[GGA-PBE] KBCl4 (I41/a): atomic volume = 29.1 Å3/atom
[r²SCAN] tetragonal RbCr2NS2 (P4/mmm): atomic volume = 18.1 Å3/atom
[r²SCAN] rhombohedral cadmium gold scandium telluride Cd2AuScTe4 (R3m): atomic volume = 34.6 Å3/atom
[r2SCAN+rVV10] Y2CF2 (R-3m): atomic volume = 15.7 Å3/atom
[r²SCAN] tetragonal cesium manganese niobium selenide CsMnNbSe4 (I-4): atomic volume = 34.0 Å3/atom
[r2SCAN+rVV10] orthorhombic Rb4N5(N3)I2 (Pmm2): atomic volume = 24.9 Å3/atom
[GGA-PBE] orthorhombic tantalum vanadium boride TaVB4 (Immm): atomic volume = 8.6 Å3/atom
[r2SCAN+rVV10] trigonal La2O2Se (P-3m1): atomic volume = 20.6 Å3/atom; vs experiment: volume = 20.44 Å³/atom (diffraction)
[r²SCAN] tetragonal intermetallic Sc3Co2Cd (P4/mmm): atomic volume = 17.7 Å3/atom
[r²SCAN] hexagonal manganese iron germanide MnFe3Ge2 (P-62m): atomic volume = 12.8 Å3/atom
[r²SCAN] tetragonal rubidium beryllium cobalt oxide Rb2BeCo2O4 (P42/nnm): atomic volume = 14.9 Å3/atom
[r²SCAN] Rh8B (Fm-3m): atomic volume = 13.2 Å3/atom
[GGA-PBE] NdS (Fm-3m): atomic volume = 23.9 Å3/atom; vs experiment: volume = 23.03 Å³/atom (diffraction)
[GGA-PBE] A15 V3Pd (Pm-3n): atomic volume = 13.9 Å3/atom; vs experiment: volume = 13.96 Å³/atom (diffraction)
[r2SCAN+rVV10] cubic Cs2GeCl6 (Fm-3m): atomic volume = 29.0 Å3/atom; vs experiment: volume = 29.56 Å³/atom (diffraction)
[r2SCAN+U] triclinic sodium nickel oxide Na13Ni7O20 (P-1): atomic volume = 10.0 Å3/atom
[r²SCAN] orthorhombic neodymium manganese gallium germanide NdMn6GaGe5 (Amm2): atomic volume = 16.2 Å3/atom
[GGA-PBE] tetragonal thallium barium fluoride Tl2BaF4 (I4/mmm): atomic volume = 24.5 Å3/atom
[r²SCAN] rhombohedral sodium bismuth sulfide NaBiS2 (R-3m): atomic volume = 23.9 Å3/atom
[r²SCAN] cubic SmAg3(PO4)3 (Fm-3c): atomic volume = 13.8 Å3/atom
[HSE] trigonal BaSr2HfB2O8 (P-3m1): atomic volume = 12.3 Å3/atom
[r2SCAN+rVV10] orthorhombic cobalt oxide CoO2 (Pnma): atomic volume = 8.9 Å3/atom; vs experiment: CoO2 (Cm): volume = 10.12 Å³/atom (diffraction)
[r²SCAN] orthorhombic europium tantalum nitride EuTa3N5 (Cmcm): atomic volume = 11.9 Å3/atom
[HSE] rhombohedral radium bismuth tantalum oxide Ra2BiTaO6 (R32): atomic volume = 16.4 Å3/atom